DFT results

At the r2SCAN+rVV10 level, SrC3 [P-1] shows a density of 3.57 g/cm³, an energy above competing phases of 30 meV/atom, a cohesive energy of 6.37 eV/atom and a states at Fermi level of 0.10 per eV per atom.
According to HSE06, Be<sub>4</sub>AlO<sub>4</sub>N [Imm2] has a calculated band gap of 5.26 eV.
At the r2SCAN+rVV10 level, LaBi<sub>2</sub>ScO<sub>6</sub> [I4mm] shows a volume of 15.4 Å³ per atom.
At the r2SCAN+U level, MgGe<sub>2</sub>O<sub>5</sub> [P-1] (non-spin-polarized) shows a density of 4.92 g/cm³.
According to r2SCAN, LiSr<sub>2</sub>HgSnBi [P3m1] has a magnetic moment of 0.00 μB per atom.
According to HSE06 fit to orders, ScOsO<sub>4</sub> [I4<sub>1</sub>md] (transition: Néel) has a mean-field Néel temperature by the fit to orders in HSE06 of 541 K, a Curie-Weiss temperature by the fit to orders in HSE06 of -801 K, a magnon bandwidth by the fit to orders in HSE06 of 96 meV and a magnon speed by the fit to orders in HSE06 of 27.8 km/s.
According to r2SCAN, AgTiVO<sub>5</sub> [P2<sub>1</sub>/c] has a formation energy of -2.39 eV per atom.
At the r2SCAN+U level, Fe8Ti3O16 [P2/m] (remark: the magnetic order is undecided) shows a largest atomic moment of 3.86 μB, a magnetisation of 0.76 T and a lead of parallel spins over the best other order of -26 meV per magnetic atom.
According to r2SCAN+rVV10, Th<sub>2</sub>AsON [P3m1] has a magnetic moment of 0.00 μB per atom.
According to r2SCAN, K<sub>2</sub>NaAlH<sub>6</sub> [Fm-3m] has a calculated band gap of 3.05 eV.
At the r2SCAN level, CuIn<sub>2</sub>GeO<sub>6</sub> [Pbca] shows a volume of 11.5 Å³ per atom.
At the r2SCAN level, TiMoGe2 [Pbam] (no spin) shows a density of 7.49 g/cm³, a cohesive energy of 4.86 eV/atom and a states at Fermi level of 0.472 per eV per atom.
At the r2SCAN+rVV10 level, Ti2SnO6 [C2/c] shows a formation energy of -2.89 eV per atom.
At the r2SCAN+U level, ZrTiVO<sub>6</sub> [P2<sub>1</sub>/c] shows a volume of 10.5 Å³ per atom.
According to r2SCAN, HfSi2N4 [C2/c] has a volume of 11.1 Å³ per atom.
At the r2SCAN+U level, MoOF<sub>2</sub> [C2] shows a calculated band gap of 1.00 eV.
According to r2SCAN, Sr<sub>3</sub>NiZn<sub>2</sub>Sb<sub>4</sub> [Cm] has a density of 5.72 g/cm³, an energy above competing phases of 75 meV/atom, a cohesive energy of 3.07 eV/atom and a states at Fermi level of 0.31 per eV per atom.
At the r2SCAN+rVV10 level, Sn<sub>2</sub>NbSiS<sub>6</sub> [P1] shows a calculated band gap of 0.33 eV.
At the HSE06+D3 level, ScHfC<sub>2</sub>N<sub>5</sub> [P-1] shows a formation energy of -0.92 eV per atom.
According to r2SCAN, Ga<sub>2</sub>HfTaN<sub>5</sub> [Pmc2<sub>1</sub>] has a volume of 11.5 Å³ per atom.
At the r2SCAN level, Cu3Au-type VPt<sub>3</sub> shows a formation energy of -0.52 eV per atom. When VPt3 (I4/mmm) is measured, the formation enthalpy is -110 kJ/mol (direct synthesis calorimetry at 1473 K).
According to r2SCAN, LiFe<sub>2</sub>Ga<sub>4</sub>(110) [P4/mmm] has a work function of 3.62 eV.
According to r2SCAN, Zr<sub>3</sub>O [C2/m] has a magnetic moment of 0.00 μB per atom.
At the r2SCAN level, In<sub>8</sub>Ti<sub>7</sub>W<sub>9</sub>N<sub>16</sub> [P4/nmm] (non-spin-polarized) shows a formation energy of -0.85 eV per atom.
According to r2SCAN+rVV10, ZrRuF<sub>8</sub> [C2/c] has a magnetic moment of 0.00 μB per atom.
According to r2SCAN, Be<sub>9</sub>BO<sub>9</sub>N [Pmm2] has a density of 3.08 g/cm³, an energy above competing phases of 64 meV/atom and a cohesive energy of 6.29 eV/atom.
At the r2SCAN level, YMn2GeC [Cmcm] shows a density of 6.26 g/cm³, an energy above competing phases of 33 meV/atom, a cohesive energy of 4.87 eV/atom and a states at Fermi level of 0.46 per eV per atom.
At the r2SCAN+rVV10 level, Ni2CuC2 [P-3m1] shows a density of 6.55 g/cm³, an energy above competing phases of 118 meV/atom, a cohesive energy of 5.76 eV/atom and a states at Fermi level of 0.55 per eV per atom.
At the r2SCAN level, Nd<sub>2</sub>ScGe<sub>2</sub> [P4/mbm] (remark: 4f levels left out) shows a calculated band gap of 0.00 eV.
At the r2SCAN level, Co<sub>3</sub>B<sub>2</sub> [P6<sub>3</sub>/mmc] shows a density of 7.62 g/cm³, an energy above competing phases of 209 meV/atom, a cohesive energy of 5.33 eV/atom and a states at Fermi level of 0.54 per eV per atom.
According to r2SCAN, Ni<sub>4</sub>RhIn [P3m1] has a volume of 12.9 Å³ per atom.
At the r2SCAN level, Sc2Mn3Ni [R-3m] shows a volume of 16.0 Å³ per atom.